Computed values

r2SCAN+rVV10 predicts that ZnFe2P2 (P-4m2, tetragonal) has a magnetization M of 0.00 μ_B/atom.
r2SCAN meta-GGA predicts that FeMg2H4 (Cmcm, orthorhombic) has a cell volume per atom of 9.0 Å3/atom.
r2SCAN+rVV10 predicts that Cu3Pt2Gd (R3m, rhombohedral) has a mass per unit volume of 13.47 g/cm^3, an energy relative to the most stable decomposition products of 39 meV/atom, a crystal binding energy relative to isolated atoms of 5.36 eV per atom and a density of states at the Fermi level of 0.30 per eV per atom.
r2SCAN+rVV10 predicts that CdBaSiSe4 (Ama2, orthorhombic) has a formation energy per atom of -1.19 eV per atom.
r2SCAN meta-GGA predicts that orthorhombic RuScSi has a cell volume per atom of 15.9 Å3/atom.
r2SCAN meta-GGA predicts that CdNi4Np (F-43m, cubic) has a magnetization M of 0.00 μ_B/atom.
HSE06 hybrid DFT gives Fe2CsF6 (Imma, orthorhombic) a cell volume per atom of 16.4 Å3/atom. In the lab, Fe2CsF6 (Pnma) shows a volume of 15.69 Å³/atom (298 K, diffraction).
r2SCAN meta-GGA gives GaBe3CuTe5 (P1, triclinic) a magnetization M of 0.00 μ_B/atom.
r2SCAN+rVV10 gives chromium sulfide chloride (CrSCl) (P-31m, trigonal) a magnetization M of 0.00 μ_B/atom.
r2SCAN+D4 predicts that C3PO3N3 (R3m, rhombohedral) has a mass per unit volume of 1.67 g/cm^3 and an energy relative to the most stable decomposition products of 386 meV/atom.
HSE06 hybrid DFT predicts that double perovskite ReZnBa2O6 has a calculated E_g of 1.35 eV.
r2SCAN+rVV10 predicts that Zn5K3Cs2As5 (Cm, monoclinic) has a mass per unit volume of 4.36 g/cm^3, an energy relative to the most stable decomposition products of 12 meV/atom and a crystal binding energy relative to isolated atoms of 2.44 eV per atom.
DFT (PBEsol) predicts that BeIrLu (P63/mmc, hexagonal) has a magnetization M of 0.00 μ_B/atom.
r2SCAN meta-GGA predicts that Cs2RuPbH6 (Fm-3m) has a cell volume per atom of 15.6 Å3/atom.
r2SCAN meta-GGA gives CuNaTe (P-43m, cubic) a calculated E_g of 1.55 eV.
DFT (PBE) predicts that ZrSiTe (P4/nmm) has a cell volume per atom of 23.3 Å3/atom. Experimentally, ZrSiTe (P4/nmm) has a volume of 21.66 Å³/atom (295 K, diffraction).